SevenNet-l3i5 (machine-learned potential) predicts that PtCoB2 (Pmn21) has a bulk modulus B of 265 GPa. GFN1-xTB (tight binding) gives TlGa3AlAs5 (R3m) a bulk modulus B of 50 GPa. SevenNet-0 (machine-learned potential) predicts that InLu3O6 (No. 6) has a bulk modulus B of 145 GPa. Experimentally, CdS (P63mc) has a bulk modulus of 61.5 GPa. GGA-PBEsol gives zinc-blende cadmium monosulfide a bulk modulus B of 61 GPa. GGA-PBE gives Hg3ZnSSe3 (No. 160) (on the lattice of Cd3ZnSSe3) a bulk modulus B of 53 GPa. MACE-MPA-0 (machine-learned potential) gives ScCrB4 (No. 47) a bulk modulus B of 245 GPa. Stillinger-Weber (force field) predicts that Hg3ZnS2Se2 (No. 156) has a bulk modulus B of 65 GPa. As measured, TiAl3 (I4/mmm) has a bulk modulus of 97 GPa (ultrasonic pulse echo). GGA-PBE predicts that D022 titanium trialuminide has a bulk modulus B of 106 GPa. Measurements on Cs2SnBr6 (Fm-3m) find a bulk modulus of 11 GPa (powder, synchrotron X-ray diffraction to 20 GPa). DFT-LDA predicts that cubic cesium hexabromostannate(IV) has a bulk modulus B of 21 GPa. Stillinger-Weber (force field) gives Cd2Hg2S3Se (Cm) a bulk modulus B of 61 GPa. PET-MAD-S 1.6 (machine-learned potential) gives In2NP (P-4m2) a bulk modulus B of 91 GPa. PET-MAD-S 1.6 (machine-learned potential) gives Ti2PtPdSi4 (No. 6) a bulk modulus B of 142 GPa. Measurements on CdO (Fm-3m) find a bulk modulus of 147 GPa (powder, high-pressure X-ray diffraction). optB88-vdW predicts that CdO (F-43m) has a bulk modulus B of 101 GPa. PET-OMat-S (machine-learned potential) predicts that Ge8SiC (Imm2) has a bulk modulus B of 70 GPa. Experimentally, Ta (Im-3m) at ambient pressure has a bulk modulus of 200 GPa. PET-MAD-S 1.6 (machine-learned potential) gives bcc elemental tantalum (at 2 GPa) a bulk modulus B of 140 GPa. PET-OMat-S (machine-learned potential) gives In4N2PSb (No. 8) a bulk modulus B of 61 GPa. GFN1-xTB (tight binding) predicts that In3PAs2 (No. 44) has a bulk modulus B of 58 GPa. PET-MAD-S 1.6 (machine-learned potential) gives Nb2AlN3 (No. 12) a bulk modulus B of 269 GPa. MACE-MPA-0 (machine-learned potential) predicts that MgZn4CdSe6 (No. 5) has a bulk modulus B of 51 GPa. MACE-MPA-0 (machine-learned potential) predicts that silver tantalate (No. 63) (remark: doubtful: it relaxed to a cell whose proportions differ from the given one's by over 8%) has a bulk modulus B of 69 GPa. GGA-PBEsol gives In2AlP2As (P3m1) a bulk modulus B of 68 GPa. As measured, SnO2 (rutile, P42/mnm) has a bulk modulus of 212.31 GPa (298 K, adiabatic, Hill average from single-crystal constants, ultrasonic pulse). PET-OMat-S (machine-learned potential) predicts that tin(IV) oxide (No. 155) has a bulk modulus B of 25 GPa. PET-MAD-S 1.6+D3(BJ) (machine-learned potential) gives In7NP6 (No. 44) a bulk modulus B of 73 GPa. In experiments on Ti (P63/mmc), the bulk modulus is 107.7 GPa (293 K). GGA-PBE gives fcc titanium a bulk modulus B of 107 GPa.